α-Ga4GeO8 by HSE06@PBE -> calculated smallest direct gap 3.715 eV
BiAs3Se2Te4, nanosheet, at the lattice parameters of BiSb3Se2Te4 by LDA -> calculated smallest direct gap 0.636 eV
ordered Cs0.5Rb0.5InBr0.5Cl2.5 in No. 44 by TPSS -> calculated smallest direct gap 1.816 eV
KGeI2Br in P4/mmm by AM05 -> calculated smallest direct gap 0.225 eV
SnSb2Te4, nanosheet, +0.75% equibiaxial in-plane strain by HSE06@PBE -> calculated smallest direct gap 1.005 eV
Sc2Ge2Se5 in P-3m1 by HSE06 -> calculated smallest direct gap 1.190 eV
ordered CdS0.5Se0.5 in No. 156, at the lattice parameters of Hg2SSe by PBEsol0 -> calculated smallest direct gap 2.025 eV
InGaAlN3 in No. 44, under biaxial strain of +3.6% in the (001) plane, other dimensions fixed by HSE06@PBE -> calculated smallest direct gap 1.942 eV
ordered Ge1.5Si1.5N4 in No. 146, +0.8% (0001) biaxial strain by optB88-vdW -> calculated smallest direct gap 3.119 eV
GeSb2SeTe3, nanosheet, +1% equibiaxial in-plane strain by LDA -> calculated smallest direct gap 0.712 eV
GeI2, sheet, on the lattice of SnI2 by HSE06 -> calculated smallest direct gap 3.173 eV
AlBN2 in No. 12 by r2SCAN+rVV10 -> calculated smallest direct gap 3.440 eV
Ca2TiSnO6 in No. 99 by HSE06 -> calculated smallest direct gap 4.170 eV
ZrSi3O8 in No. 5, under +4.5% shear between [010] and [100] by PBEsol -> calculated smallest direct gap 5.226 eV
WMoS2Se2 in P3m1, +1% biaxial strain in the (0001) plane, other dimensions held by LDA -> calculated smallest direct gap 1.335 eV [measured: WMoS2Se2 (alloy, P63/mmc): optical gap 1.74 eV (nanostructure, UV-Vis absorbance)]
Pb3Zr2TiO9 in No. 6 by HSE06 -> calculated smallest direct gap 4.134 eV
ordered LiTa0.5Nb0.5O3 in No. 38, +1.5% (100) biaxial strain by HSE06@PBE -> calculated smallest direct gap 5.501 eV
dolomite-type MgB2SnO6 by optB88-vdW -> calculated smallest direct gap 3.537 eV
NaLi2CuO2 in No. 107 by LDA -> calculated smallest direct gap 2.812 eV
Pb3SnTi2O9 in No. 99, under biaxial strain of -1.5% in the (001) plane, other dimensions fixed by PBE -> calculated smallest direct gap 2.033 eV
ordered Hf0.75Ti0.25O2 in No. 123, at the lattice parameters of Hf3ZrO8 by HSEsol -> calculated smallest direct gap 2.803 eV
Li2CuI3 in No. 164 by HSE06 -> calculated smallest direct gap 2.897 eV
anatase TiO2 in No. 141, +0.8% (100) biaxial strain by B3LYP -> calculated smallest direct gap 4.123 eV [measured: unstrained TiO2 (anatase, I41/amd): smallest direct gap 3.98 eV (experiment quoted from earlier work)]
CsHClF in No. 46, -1.5% (010) biaxial strain by HSE06@PBE -> calculated smallest direct gap 6.676 eV